{"compound": "Ba6NiCu", "space_group": "P-31c", "method": "BLYP", "electronic density of states near the Fermi level (within about 0.4 eV) [states/eV per atom]": 0.727}
{"compound": "tetragonal Al2CuIrRu2", "space_group": "P4/mmm", "method": "HSE06 hybrid DFT", "calculated bandgap energy [eV]": 0.00}
{"compound": "monoclinic Hg2MgTe3", "space_group": "Cc", "method": "MS-B86bl", "conduction-band effective mass [m_e]": 0.05}
{"compound": "(110) triclinic AuLa3S6 surface", "space_group": "P-1", "system": "14.2-Å-thick slab", "method": "r2SCAN meta-GGA", "remark": "doubtful: the cells may differ in a second way, such as a distortion that only some of them made, so their differences needn't come from the stated change", "specific surface energy [J m⁻²]": 0.59}
{"compound": "hexagonal Ga5Ta6", "space_group": "P6_3/mmc", "system": "neutral interstitial Ga, 44-atom host supercell, Ta-rich regime", "method": "optPBE-vdW", "remark": "doubtful: it includes the strain energy of another functional's geometry", "E_form [eV]": 0.68}
{"compound": "trigonal BaO6SbTa", "space_group": "P312", "method": "TM", "conduction-band effective mass [m_e]": 0.55}
{"compound": "orthorhombic CoGeZr", "space_group": "Pnma", "method": "PET-OMat-S (machine-learned potential)", "ΔE_f [eV/atom]": -0.72}
{"compound": "Cs2PtHgBr6", "space_group": "I4/mmm", "system": "neutral Br vacancy (next to 1 Pt), 30-atom cell", "method": "r2SCAN meta-GGA", "mean outward NN displacement Δr around the defect [Å]": -0.032, "maximum host-atom displacement [Å]": 0.636}
{"compound": "Pd2SeS3", "space_group": "P21", "method": "MS-PBEl", "remark": "doubtful: it includes the strain energy of another functional's geometry", "ΔE_f [eV/atom]": -0.19}
{"compound": "monoclinic AgBS2", "space_group": "C2/c", "method": "DFT (PBEsol)", "atomic volume [Å^3/atom]": 19.2}
{"compound": "BaPdO3", "space_group": "C2/m", "system": "(110) surface, 9.7 Å film", "method": "DFT (PBEsol)", "specific surface energy [J m⁻²]": 0.46}
{"compound": "tetragonal In4Pd5Zr", "space_group": "P4/mmm", "method": "PET-OMat-S (machine-learned potential)", "lowest zone-center optical phonon frequency (negative if imaginary) [cm^-1]": 33.97}
{"compound": "monoclinic strontium pyroniobate", "space_group": "C2/m", "method": "HSE06 hybrid DFT", "atomic volume [Å^3/atom]": 17.8, "lab value": "Sr2Nb2O7 (Cmc21): volume = 13.58 Å³/atom (diffraction)"}
{"compound": "orthorhombic titanium dichloride", "space_group": "Fmm2", "system": "two-dimensional (2D) nanosheet, 1L nanosheet", "method": "r2SCAN+D3(BJ)", "cleavage energy E_cl [J m⁻²]": 0.30}
{"compound": "Zr2WVC4", "system": "(11-20) film, about 8 Å thick", "method": "r2SCAN meta-GGA", "electronic density of states near the Fermi level (within about 0.2 eV) [states/eV per atom]": 0.351}
{"compound": "(010) monoclinic NbTa3V surface", "space_group": "C2/m", "system": "6.8-Å-thick slab", "method": "DFT (PBEsol)", "electronic density of states near the Fermi level (within about 0.2 eV) [states/eV per atom]": 1.367}
{"compound": "UNi2P2", "space_group": "I4/mmm", "system": "neutral P-on-Ni antisite, 25-atom cell, from the pure elements", "method": "r2SCAN meta-GGA", "remark": "doubtful", "E_form [eV]": 2.57}
{"compound": "orthorhombic Cu2GeS2Se2Zn", "space_group": "Pmn2_1", "method": "HSE06 hybrid DFT", "calculated max. energy gap near E_F [eV]": 1.505, "calculated energy of the lowest unoccupied state relative to the highest occupied state [eV]": 1.505, "lab value": "Cu2GeS2Se2Zn (alloy, I-4): band gap = 1.69 eV (film, external quantum efficiency edge)"}
{"compound": "ZnIn2Se4", "space_group": "P3m1", "method": "rVV10", "atomic volume [Å^3/atom]": 27.7, "lab value": "ZnIn2Se4 (I-4): volume = 26.60 Å³/atom (diffraction)"}
{"compound": "cubic barium hexafluorostannate", "space_group": "Fm-3m", "system": "neutral Cu interstitial, calculated in a cell of 32 atoms", "method": "HSE06 hybrid DFT", "remark": "doubtful", "calculated max. energy gap near E_F [eV]": 1.717}
{"compound": "Ca2Pd3AuSi4", "space_group": "P-4m2", "system": "Cd substituting for Au, 1 in 4", "method": "WC", "remark": "doubtful: it includes the strain energy of another functional's geometry", "substitutional energy [eV]": 0.88}
{"compound": "HgTe", "space_group": "P3221", "system": "Co substituting for Hg, 1 in 12", "method": "DFT-LDA", "net μ_spin per cell [μ_B]": 3.002, "largest atomic spin magnetic moment [μ_B]": 2.059}
{"compound": "(11-20) trigonal CuScSe2 surface", "space_group": "P3m1", "system": "3.9-Å-thick slab", "method": "r2SCAN meta-GGA", "ionisation energy [eV]": 5.38}
{"compound": "orthorhombic bismuth vanadate", "method": "r2SCAN meta-GGA", "ΔE_f [eV/atom]": -2.11}